Computed values

vdW-DF3-opt2 predicts that thorium oxytelluride (ThOTe) (space group P4/nmm, No. 129) has a calculated least direct gap of 0.24 eV. When it is measured, the optical gap is 1.45 eV (at an unstated temperature, by optical absorption, on a single crystal).

GW (G0W0 from r2SCAN) predicts that ordered inverse spinel magnesium orthotitanate has a calculated least direct gap of 5.88 eV.